{"formula": "S4Ta2Zn", "sg": "P-3m1", "case": "sheet, 2 layers", "xc": "LDA", "remark": "doubtful", "density of states within about 0.2 eV of the Fermi level [states/eV per atom]": 0.124}
{"formula": "Bi2MgSn", "sg": "R3m", "xc": "PBE", "lattice constant a [Å]": 4.843, "lattice constant c [Å]": 22.65}
{"formula": "rutile SnO2", "sg": "P42/mnm", "xc": "revPBE+D3(BJ)", "volume [Å³ per atom]": 12, "measured": "volume 11.92 Å³/atom (diffraction)"}
{"formula": "tetragonal F2Zn", "case": "Zn-site Au, 1 in 8", "xc": "PBE", "substitution energy [eV]": 5.1}
{"formula": "SSeTeZn3", "sg": "P3m1", "case": "(11-20) surface, 8.2 Å film", "xc": "PBE", "ionization potential [eV]": 5.6}
{"formula": "frankdicksonite (BaF2)", "case": "(111) surface, 10.9 Å film", "xc": "PBE", "surface energy [J/m²]": 0.3, "measured": "surface energy 0.28 J/m² ((111) face, cleavage)"}
{"formula": "Cd2HgS5Zn2", "sg": "Cm", "case": "S-site Cl (site 2 of 5), 1 in 15", "xc": "PET-OMat-S (machine-learned potential)", "substitution energy [eV]": 0.0}
{"formula": "GeSiTi", "sg": "C2/c", "case": "(001) surface, 10.8 Å film", "xc": "r2SCAN", "density of states within about 0.2 eV of the Fermi level [states/eV per atom]": 0.578}